We ran r2SCAN+D3(BJ) on a two-dimensional (2D) nanosheet of monoclinic ordered W0.5Mo0.5Te2 [Cm, No. 8] (number of layers: 2) and found that its cleavage energy is 0.44 J/m2.
When Zn substituting for Al (Zn_Al) (site 2 of 2) in trigonal Al2InAs3 [P3m1, No. 156] (sublattice concentration 1/8) is calculated with PBE+D4, the theoretical largest energy gap near the Fermi level is 0.882 eV and the theoretical E_gap (HOMO-LUMO) is 0.000 eV.
When Te substituting for Sb (Te_Sb) in tetragonal ordered In0.5Al0.5Sb [I-42d, No. 122] (sublattice concentration 1/16) is calculated with GGA-PBE (remark: doubtful: it includes the strain energy of another functional's geometry), the substitutional energy is -0.16 eV.
We ran GGA-PBEsol on the (100) surface of LaRhGe3 [I4mm] (6.6 Å film) and found that its electronic density of states near the Fermi level (within about 0.2 eV) is 0.370 states/eV per atom.
When the (10-10) surface of hexagonal ZrTa2N3 [P-62m, No. 189] (t_film = 9.2 Å) is calculated with GGA-PBE, the ⟨d_NN⟩ is 2.074 Å, the slab thickness between the outermost nuclei is 8.465 Å and the separation of the closest pair of atoms is 1.931 Å.
We ran PBE0@PBE on neutral antisite Se on the S sublattice (Se_S) in trigonal ordered InSe0.75S0.25 [P3m1, No. 156] (simulation box of 32 atoms) and found that its theoretical largest energy gap near the Fermi level is 1.754 eV and its theoretical E_gap (HOMO-LUMO) is 1.754 eV.
When a neutral Ti-site vacancy (V_Ti) in cubic strontium titanium oxide (simulation box of 40 atoms) is calculated with DFT-LDA (remark: doubtful: the moment doesn't fit the electron count, so bands are partly filled on this k-mesh), the net spin magnetisation per cell is 3.336 μB and the maximum local spin moment is 0.353 μB.
When monoclinic GaAlSc4N6 [C2/m, No. 12] is calculated with GGA-PBEsol, the B_0 is 217 GPa.
We ran r²SCAN on the (11-20) surface of trigonal ordered ZnS0.5Se0.5 [P3m1, No. 156] (t_film = 3.9 Å) and found that its ionisation energy is 6.43 eV.
We ran r2SCAN+D3(BJ) on monoclinic Na3BSeS2 [C2/c, No. 15] and found that its ΔH_mix relative to Na3BS3 (C2/c) and Na3BSe3 (C2/c) is 3.574 meV per atom.
When monoclinic In2Cd3SiO8 [Cm, No. 8] is calculated with GGA-PBE, the cell volume per atom is 13.7 Å3/atom.
When rhombohedral Bi2Ni2BaO8 [R-3, No. 148] is calculated with GGA-PBE, the magnetization M is 0.13 Bohr magnetons per atom.
We ran r²SCAN on a (11-20)-oriented film of NiCrTe2 (~8 Å thick) (remark: doubtful) and found that its work function Φ is 4.68 eV.
When rhombohedral AlInAsSb [R3m, No. 160] is calculated with GGA-PBE, the formation energy is -0.18 eV atom⁻¹.
Experimentally, Sn2Au4K (I-4c2) has a volume of 22.86 Å³/atom (diffraction). When tetragonal Sn2Au4K [I4/mcm, No. 140] is calculated with GGA-PBE, the cell volume per atom is 24.6 Å3/atom.
When the (001) surface of lacunar spinel GaV4S8 [F-43m, No. 216] (t_film = 14.4 Å) is calculated with r²SCAN, the electronic density of states near the Fermi level (within about 0.2 eV) is 0.133 states/eV per atom, the near-E_F spin polarization is -92.48 % and the maximum local spin moment is 1.448 μB.
When a neutral Ag-site vacancy (V_Ag) in hexagonal silver aluminum oxide [P6_3/mmc, No. 194] (32-atom cell, chemical potentials of the pure elements) is calculated with GGA-PBEsol, the defect formation energy is 1.36 eV.
We ran SCAN on a neutral Sc-site vacancy (V_Sc) in rhombohedral Sc2CO [R-3m, No. 166] (28-atom cell, chemical potentials of the pure elements) (remark: doubtful: it includes the strain energy of another functional's geometry) and found that its defect formation energy is 7.29 eV.
When the (010) surface of orthorhombic ordered AlAs0.5P0.5 [Pmc2_1, No. 26] (t_film = 6.8 Å) is calculated with r²SCAN, the ionisation energy is 5.59 eV.
When the (11-20) surface of NaLaOSe [R3m] (4.0 Å film) is calculated with r²SCAN (remark: doubtful: it includes the strain energy of another functional's geometry), the surface energy γ is 0.41 J/m2.
We ran GGA-PBEsol on the (111) surface of palladium (t_film = 17.9 Å) and found that its electronic density of states near the Fermi level (within about 0.2 eV) is 2.146 states/eV per atom.
When the (010) surface of orthorhombic ZrSi3O8 [Cmmm, No. 65] (t_film = 9.5 Å) is calculated with GGA-PBE, the theoretical min. direct gap is 2.310 eV.
We ran rev-vdW-DF2 on Zr substituting for Ta (Zr_Ta) (next to 7 Ge and 3 Si) in monoclinic Ta3Ge5Si [C2, No. 5] (sublattice concentration 1/9) and found that its electronic density of states near the Fermi level (within about 0.4 eV) is 0.306 states/eV per atom.
We ran AM05 on a (001)-oriented film of titanium monosilicide (approx. thickness 10 Å, Sn instead of the outermost Si) and found that its magnetization M is 0.11 Bohr magnetons per atom.